delta-niobium nitride by BEEF-vdW, with its ensemble's spread -> formation enthalpy -0.88 eV atom⁻¹; vs experiment: NbN (hexagonal): formation enthalpy -56.8 kcal/mol
spinel CuRh₂S₄ in Fd3̄m, #227 by optB86b-vdW -> formation enthalpy -0.50 eV atom⁻¹
scheelite SrWO4 in I41/a by DFT-LDA -> atomic volume 13.7 Å3/atom
Mg₇Si₄O₁₄(OH)₂ in C2, #5 by revPBE+D3 -> computed Eg^dir 4.61 eV
potassium peroxide (K₂O₂) in Cmce, #64 by r²SCAN+D3 -> formation enthalpy -1.24 eV atom⁻¹; vs experiment: formation enthalpy -494.1 kJ/mol (298.15 K)
Be3Mn4Si3O12S in P-43n by rVV10 -> bulk modulus 115 GPa; vs experiment: bulk modulus 111 GPa (helvite, single crystal, single-crystal compression)
TaCl3 in C2/m by r²SCAN-L -> Ta spin moment 0.00 μB
orthorhombic samarium chromite by B3LYP -> a-axis length 5.588 Å, lattice parameter b 7.701 Å, lattice constant c 5.388 Å; vs experiment: a = 5.482, b = 7.632, c = 5.363 Å (orthorhombic perovskite, Pnma setting, powder XRD, on the paper's own axes)
yellow-phase cesium tin iodide by SCAN -> computed bandgap 2.33 eV
L12 Zr₃Al by BLYP -> net spin moment 0.00 μ_B/atom
Rb₃Ti₃O(PO₄)₃(P₂O₇) in Pca2₁, #29 by r²SCAN -> a-axis length 18.358 Å, lattice parameter b 6.316 Å, lattice constant c 14.847 Å; vs experiment: a = 18.297, b = 6.304, c = 14.794 Å (orthorhombic, single crystal, 296.15 K, single-crystal XRD, on the paper's own axes)
hcp gadolinium by B3LYP -> net spin moment 7.86 μ_B/atom; vs experiment: saturation moment per atom 7.56 μB (extrapolated to 0 K)
Pb5Ge3O11 in P3 by r²SCAN -> stiffness matrix element C33 85.7 GPa, stiffness matrix element C44 20.3 GPa, stiffness matrix element C66 21.4 GPa; vs experiment: C33 94.2 GPa (298 K, ultrasonic), C44 22.3 GPa (298 K, ultrasonic), C66 21.3 GPa (298 K, ultrasonic pulse superposition)
CoPt3 in Pm-3m by HSEsol -> atomic volume 14.2 Å3/atom; vs experiment: volume 14.06 Å³/atom (diffraction)
A15 Cr₃Ga by BEEF-vdW -> formation enthalpy 0.00 eV atom⁻¹; vs experiment: formation enthalpy -47.1 kJ/mol, or -0.122 eV per atom (give or take 0.019, by high-temperature direct synthesis calorimetry)
copper aluminate spinel by revPBE -> a-axis length 8.219 Å; vs experiment: a = 8.086 Å (partly inverse spinel, inversion parameter 0.20)
ErPdSb in F-43m by SCAN -> stiffness matrix element C33 175 GPa, stiffness matrix element C44 58.9 GPa, stiffness matrix element C66 58.9 GPa
chalcopyrite AGSe by optB86b-vdW -> computed Eg^dir 0.18 eV; vs experiment: band gap 1.8 eV (powder, optical band gap)
AgVO₂(IO₃)₂ in Pccn, #56 by GGA-PBEsol -> atomic volume 13.6 Å3/atom
magnesium chromite (MgCr₂O₄) in Cmcm, #63 by GGA-PBE -> stiffness matrix element C33 350 GPa, stiffness matrix element C44 115 GPa, stiffness matrix element C66 105 GPa
rock-salt PbSe in Fm-3m, on the r2SCAN+rVV10 structure by r²SCAN+rVV10's gap plus its shift to 300 K, by r²SCAN's harmonic phonons, and in part a learned potential's expansion of a structure that it relaxed and DFT didn't -> computed bandgap 0.62 eV; vs experiment: band gap 0.26 eV (rocksalt, direct)
B1 chromium nitride by SCAN -> a-axis length 4.139 Å; vs experiment: a = 4.15 Å (fcc)
BiVO₂(SeO₃)₂ in P2₁/c, #14 by SCAN -> atomic volume 13.8 Å3/atom; vs experiment: volume 13.71 Å³/atom (293 K, diffraction)
La₄FeSb₂S₁₀ in Pbcm, #57 by DFT-LDA -> Fe spin moment 2.71 μB